Computed values

Task: estimate the r2SCAN+D4 result for Ga2PSb (P3m1).
Answer: cell volume per atom 24.1 A^3/atom

Task: estimate the DFT-PBE result for ErCo6Ga6 (#71).
Answer: formation energy per atom -0.33 eV atom⁻¹

Q: What does SevenNet-l3i5+D3(BJ) (machine-learned potential) give for GeC (#156) (-4.5% biaxial strain in the (0001) plane)?
A: The cell volume per atom is 11.1 A^3/atom.

Task: estimate the vdW-DF-cx result for AlBNSb (Cm) (-2.25% uniaxial strain along [010], other dimensions held).
Answer: electronic DOS in a window of about ±0.2 eV centered on the Fermi energy 0.325 states/eV per atom

Q: What does DFT-r2SCAN give for Sc2GaAlO6 (#8) (on the lattice of In2GaAlO6)?
A: The mean NN distance is 1.952 Å.

Q: What does DFT-r2SCAN give for PbCaTi2O6 (#121) (remark: doubtful)?
A: The m_h* (harmonic average over directions) is 1.123 m₀.

Q: What does DFT-PBEsol give for an isolated sheet of FePTe3 (+4% uniaxial strain in its plane, at right angles to a shortest lattice vector)?
A: The conduction band minimum below the vacuum level is 4.73 eV.

Q: What does DFT (LDA) give for GaAlSb2 (R3m) (-3% biaxial strain in the (0001) plane)?
A: The cell parameter a is 4.165 Å, the lattice parameter c is 21.39 Å, the density is 5.275 g/cm³, the mean NN distance is 2.583 Å, the d_min(Al–first shell) is 2.587 Å and the maximum distance from Al to its first-shell neighbors is 2.636 Å.

Task: estimate the DFT-r2SCAN result for Pb2Ge5Si5 (#156).
Answer: cell volume per atom 24.2 A^3/atom

Task: estimate the PET-OMat-S (machine-learned potential) result for PdSi (#221).
Answer: compression modulus 166 GPa

Task: estimate the PET-OMat-S (machine-learned potential) result for TiSiO4 (I41md) (at 6 GPa).
Answer: cell volume per atom 9.1 A^3/atom

Q: What does PBE0 give for Na2La2Si3O10 (#139)?
A: The calculated minimum direct band gap is 6.102 eV.

Task: estimate the PET-OMAD-S (machine-learned potential) result for Ta3NbWMo3 (#35) (remark: without LO-TO splitting).
Answer: highest-frequency Γ mode without LO–TO splitting 223 cm-1

Q: What does DFT-PBEsol give for C14 TiZn2 (#194) (+3% biaxial strain in the (0001) plane, other dimensions held)?
A: The mean NN distance is 2.629 Å, the d_min(Ti–first shell) is 2.920 Å and the maximum distance from Ti to its first-shell neighbors is 3.155 Å.

Q: What does rev-vdW-DF2 give for WO2F2 (Pmc21) (-1% biaxial strain in the (100) plane)?
A: The strain energy is 2.963 meV/atom and the ⟨σ_∥⟩ (tension positive) is -2.100 GPa.

Experimentally, Cs2Ag2TiS4 (P42/mcm) has a volume of 27.35 Å³/atom (153 K, diffraction).
Task: estimate the DFT (LDA) result for Cs2Ag2TiS4 (#132).
Answer: cell volume per atom 25.5 A^3/atom